DFT results

1. RuSi2 (Fm-3m, cubic), constrained to the CoSi2 lattice: MACE-MPA-0 (machine-learned potential) (remark: without LO-TO splitting) top zone-centre optical mode 405 cm-1
2. Ni3Sn2Sb2 (Cm, monoclinic), biaxial ε∥ = -2.4%, (001) plane: DFT (r2SCAN) near-Fermi-level density of states (DOS, window half-width ≈ 0.2 eV) 0.373 states/eV per atom
3. ordered Sr0.5Ca0.5TiO3 (Fm-3m, cubic): hybrid DFT (HSE06) computed E_gap 3.4 eV
4. InSbSe3 (Immm, orthorhombic): DFT (PBE) cell volume per atom 26 Å³/atom
5. ordered MgS0.5Se0.25Te0.25 (R3m, rhombohedral): PET-OMAD-S (machine-learned potential) c44 11.03 GPa
6. Zr4MoNi (F-43m, cubic): DFT (PBE) maximum local spin moment 0.000 Bohr magnetons
7. NiCuAl2 (P4/mmm), +2% biaxial strain in the (001) plane: DFT (PBE) unit-cell parameter a 2.986 Å, cell length c 5.763 Å, density 5.693 g/cm³, mean nearest-neighbor separation 2.539 Å, shortest bond length from Ni to its first coordination sphere 2.522 Å, d_max from Ni to its first coordination shell 2.522 Å
8. TiSi3O8 (R3m, rhombohedral), -4.5% [1-100] uniaxial strain, lateral dimensions fixed: DFT (PBE) computed minimum direct energy gap 4.152 eV
9. CaPbSn2O6 (Amm2), at 2 GPa: DFT (PBE) (remark: doubtful) direction-averaged hole mass mh (harmonic mean) 1.504 m_0
10. In2GeSiO7 (Cm, monoclinic), -1.5% uniaxial deformation along [100]: DFT (PBEsol) average electron effective mass 0.30 m_0
11. Ge2Bi2Te5 (Cm), +1% biaxial strain in the (010) plane: PET-OMAD-S (machine-learned potential) energy relative to the unstrained structure 1.396 meV per atom, mean in-plane stress (negative in compression) 0.710 GPa
12. 4H-silicon carbide, biaxial ε∥ = -1.2%, (0001) plane: PET-OMAD-S+D3(BJ) (machine-learned potential) cell volume per atom 10 Å³/atom; vs expt.: unstrained SiC (R3m): volume = 10.35 Å³/atom (diffraction)
13. CuMnSb (I-4m2, tetragonal), -4.5% uniaxial deformation along [100]: DFT (PBE) magnetization M 0.0 μB per atom
14. hcp tin, at a pressure of 1.5 GPa: BLYP (remark: doubtful) mean Fermi speed 10.27 10⁵ m/s
15. CdZnSeTe (R3m): PET-OMat-S (machine-learned potential) formation energy from the elements -0.3 eV atom⁻¹
16. SrCaTiSnO6 (Pmm2, orthorhombic): DFT (LDA) (remark: doubtful) direction-averaged hole mass mh (harmonic mean) 1.444 m_0
17. ordered Nb0.5Ta0.5VO4 (Pm, monoclinic), biaxial ε∥ = +1.5%, (001) plane: MACE-MPA-0 (machine-learned potential) cell volume per atom 12 Å³/atom
18. MnTaNbO6 (P4_2nm, tetragonal): SCAN magnetization M 0.6 μB per atom
19. Sb3AsSe3 (R3m, rhombohedral), +2.4% uniaxial deformation along [1-100]: GW (G₀W₀@PBE) computed E_gap 1.4 eV
20. PbZr3O4F6 (Fm-3m, cubic), at a pressure of 16 GPa: DFT (PBEsol) (remark: without LO-TO splitting) top zone-centre optical mode 705 cm-1
21. Si2CN4 (Aea2, orthorhombic), biaxial ε∥ = +2.4%, (001) plane: GLLB-SC computed E_gap 7.1 eV
22. HfTaWN3 (Imm2, orthorhombic): DFT (PBEsol) density 15.20 g/cm³, mean nearest-neighbor separation 2.155 Å, unit-cell parameter a 3.066 Å, lattice parameter b 4.379 Å, cell length c 9.527 Å, average distance from the W site to its 6 nearest neighbors 2.224 Å
23. NaCl-type strontium selenide, +1.2% uniaxial deformation along [001]: DFT (PBEsol) computed E_gap 2.0 eV; vs expt.: unstrained SrSe (NaCl structure, Fm-3m): band gap = 3.81 eV (2 K, indirect, X-Gamma)
24. Nb3Mo3PtAl (Pmm2, orthorhombic): PW91 computed E_gap 0.0 eV